Simulation summary

tetragonal Hf₂CrCN₂ in I4/mmm, at the lattice parameters of Hf₂TiCN₂ / PBEsol / total magnetic moment per atom 0.4 μB per atom
monoclinic V₃NiP₂ in Pm / PBE / lattice parameter a 6.164 Å / unit cell dimension b 3.322 Å / c 10.72 Å / β angle of the conventional unit cell 90.20 °
rhombohedral Zr₄VC₅ in R3̄m, under biaxial strain of +1.5% in the (0001) plane / PBEsol / mean atomic volume 12 Å^3/atom
Pb3SnTi2O9 in P4/mmm / PBE (remark: without LO-TO splitting) / highest-frequency Γ mode without LO–TO splitting 725 1/cm
monoclinic CdMnSe₂ in Pm, (100) in-plane biaxial strain of +3%, no out-of-plane cell relaxation / LDA / largest on-site spin moment 4.574 μ_B / energy difference ΔE with respect to the unstrained lattice 17.47 meV/atom / average in-plane stress (tensile positive) 3.513 GPa
Nb₂Mo₂S₅Se₃, atomically thin sheet, biaxially strained in plane by +2% / revPBE / mean density of states in a window of roughly ±0.2 eV centred on EF 0.522 states/eV per atom
tetragonal ZrTaC₂ in P4/mmm, (001) in-plane biaxial strain of +1.6%, no out-of-plane cell relaxation / PBEsol / mean density of states in a window of roughly ±0.2 eV centred on EF 0.291 states/eV per atom / avg. Fermi velocity vF 7.423 10⁵ m/s / energy difference ΔE with respect to the unstrained lattice 12.78 meV/atom / average in-plane stress (tensile positive) 10.74 GPa
orthorhombic TiNbSi₄ in Amm2 / r²SCAN / E_f -0.5 eV/atom
La2ScAlO6 in P4/mmm, at 6 GPa / PBE / lattice parameter a 5.483 Å / c 3.945 Å / density ρ 6.242 g/cc / average nearest-neighbor distance ⟨dNN⟩ 2.065 Å / shortest La–X distance (X in the first shell) 2.741 Å / maximum first-shell La–neighbour separation r_max 2.767 Å
rhombohedral Pb₄GeSeTe₄ in R3m, (0001) in-plane biaxial strain of +1.6%, no out-of-plane cell relaxation / PBEsol / energy difference ΔE with respect to the unstrained lattice 4.550 meV/atom / average in-plane stress (tensile positive) 1.505 GPa
hexagonal CdSiN₂ in P6̄m2 / r²SCAN+D3(BJ) / mean density of states in a window of roughly ±0.2 eV centred on EF 0.384 states/eV per atom / avg. Fermi velocity vF 4.010 10⁵ m/s
rhombohedral MoSTe in R3m, external pressure of 2 GPa / PBE+D2 / conduction-band effective mass 0.59 m0
orthorhombic CaYMn₂O₆ in Pmn2₁ / PBE+U / largest on-site spin moment 3.620 μ_B
InGaPAs in P3m1, -3% uniaxial strain along [0001], other dimensions held / HSE06@PBE / computed minimum direct band gap 0.872 eV
hcp elemental magnesium in P6₃/mmc, +0.75% strain applied along the [112̄0] axis / PBEsol (remark: without LO-TO splitting) / highest-frequency Γ mode without LO–TO splitting 256 1/cm; vs expt.: unstrained Mg (hcp, P63/mmc): highest zone-centre phonon 7.23 THz, or 241 cm⁻¹ (290 K, Γ3+ mode, from force-constant fit to measured phonon data)
CrMnTe2 in P-3m1 / AM05 / mean density of states in a window of roughly ±0.2 eV centred on EF 0.645 states/eV per atom / avg. Fermi velocity vF 3.197 10⁵ m/s / electron spin polarization in an energy window around EF -4.16 % / largest on-site spin moment 3.599 μ_B
cubic TaCo₂ in Fd3̄m / SevenNet-0 (machine-learned potential) / E_f -0.2 eV/atom
trigonal Nb₂SSe₃ in P3m1 / vdW-DF / mean atomic volume 24 Å^3/atom
Cs2S3 in Cmc21 / PBE / lattice parameter a 7.829 Å / unit cell dimension b 11.20 Å / c 8.411 Å / density ρ 3.261 g/cc / average nearest-neighbor distance ⟨dNN⟩ 2.642 Å; vs expt.: a = 7.712, b = 10.939, c = 8.111 Å (diffraction, on the paper's own axes), density 3.47 g/cm³
Ta2O5 in Cmmm / PBEsol (remark: doubtful) / conduction-band effective mass 0.38 m0
cubic barium lead oxide in Pm3̄m / PBE (remark: doubtful) / mean density of states in a window of roughly ±0.2 eV centred on EF 0.093 states/eV per atom
orthorhombic GaAl₆PAs₆ in Imm2 / PBE / mean atomic volume 23 Å^3/atom
cubic Hf₂Ni₂₁B₆ in Fm3̄m / PBE / mean atomic volume 10 Å^3/atom
monoclinic Li₂H₂OS in Pm / HSE06@PBE / computed minimum direct band gap 4.612 eV